Calculated properties

- VRuAgZn [F-43m]: PBEsol+DMFT long-time d-shell moment in the paramagnet (maximum over sites) 1.084 μB, max. d-shell μ_inst 2.175 μB, QP mass enhancement 1.785
- UCdNAs [R-3m]: DFT-HSE06 DOS within ~0.2 eV of EF 0.241 states/eV per atom, DOS spin polarization near EF 58.82 %, max. atomic spin moment ms 1.014 μB
- YInGaAlP4 [Pm]: DFT-r2SCAN formation energy from the elements -0.7 eV/atom
- SrCO3 [C2/m]: DFT-r2SCAN computed bandgap energy 4.9 eV
- YRu2Sb2 [I4/mmm]: DFT-PBEsol (ρλ)_ab 25.07 10⁻¹⁶ Ω m², c-axis resistivity–mean free path product 12.42 10⁻¹⁶ Ω m², Poisson's ratio from the Hill-averaged bulk and shear moduli 0.355, polycrystalline longitudinal elastic wave velocity vl 4.660 km s⁻¹, transverse elastic wave velocity in the polycrystal 2.211 km s⁻¹, θD from elastic constants 270.3 K
- MAX-phase Hf2AlC: PET-OMat-S (machine-learned potential) formation energy from the elements -0.7 eV/atom
- wurtzite InSb [P6_3mc], +5.4% shear strain between [1-100] and [0001]: PET-OMat-S (machine-learned potential) lowest optical-branch frequency at the BZ center (negative for an imaginary mode) 30.65 1/cm
- ZnAlAsSe [R3m]: GW (G0W0 from r²SCAN) computed minimum vertical band gap 2.691 eV
- BN [P-6m2], +1% uniaxial strain along [0001]: rVV10 E_strain 0.093 meV atom⁻¹, σ_uniaxial (tensile > 0) 0.347 GPa
- Ru2CoAl3 [Cmmm]: DFT-r2SCAN density 7.459 g/cm³, average nearest-neighbour interatomic distance 2.517 Å, unit cell dimension a 4.138 Å, b 12.41 Å, c-axis length 2.964 Å, mean bond length between the Co site and its 14 nearest neighbours 2.699 Å
- Na2PdC2 [P-3m1]: DFT-r2SCAN volume per atom 18 Å³/atom
- EuOH [R-3m], -3% biaxial strain in the (0001) plane: r²SCANh volume per atom 13 Å³/atom
- TiPdCu [I4mm], on the lattice of HfPdCu: DFT-r2SCAN (ρλ)_ab 14.58 10⁻¹⁶ Ω m², c-axis resistivity–mean free path product 19.33 10⁻¹⁶ Ω m²
- ZrSnTe4 [P2/m]: SOGGA (remark: doubtful: it includes the strain energy of another functional's geometry) formation energy from the elements -0.4 eV/atom
- Na2TlNbO4 [I-42m]: GAM lowest optical-branch frequency at the BZ center (negative for an imaginary mode) 49.36 1/cm, average ε∞ 3.546, static refractive index n(0) averaged over directions 1.883, double refraction (ne − no) -0.068
- MgPt2Al [P4/mmm]: DFT-PBEsol elastic stiffness c33 226.9 GPa, elastic stiffness c44 92.17 GPa, Poisson's ratio from the Hill-averaged bulk and shear moduli 0.309, polycrystalline longitudinal elastic wave velocity vl 4.695 km s⁻¹, transverse elastic wave velocity in the polycrystal 2.466 km s⁻¹, θD from elastic constants 335.6 K
- TiRhAg2 [I4/mmm], at 1.5 GPa: DFT-PBEsol lowest optical-branch frequency at the BZ center (negative for an imaginary mode) 84.95 1/cm
- RuPdZnGa [Pmmm]: BEEF-vdW computed bandgap energy 0.0 eV
- Y4As3S [Cmmm]: PET-OMAD-S (machine-learned potential) θD from elastic constants 350.1 K
- Ag3As11 [Cm], +2% biaxial strain in the (001) plane: DFT-r2SCAN E_strain 4.282 meV atom⁻¹
- I [P2/c], -2% biaxial strain in the (001) plane: rVV10 volume per atom 42 Å³/atom; vs measured: unstrained I (Cmce): volume = 42.63 Å³/atom (diffraction)
- K2OsO2Br2Cl2 [Fmmm]: DFT (LDA) maximum zone-centre phonon frequency ω_max of the modelled cell 939.5 1/cm
- CsFeF6 [R-3m]: WC (remark: without LO-TO splitting) ω_max(Γ) 671 1/cm
- Pt2Cu3 [R-3m], +2.4% biaxial strain in the (0001) plane: DFT-r2SCAN unit cell dimension a 2.757 Å, c-axis length 31.00 Å, density 14.18 g/cm³, average nearest-neighbour interatomic distance 2.575 Å, shortest bond length from Pt to its first coordination sphere 2.636 Å, maximum distance from Pt to its first-shell neighbors 2.757 Å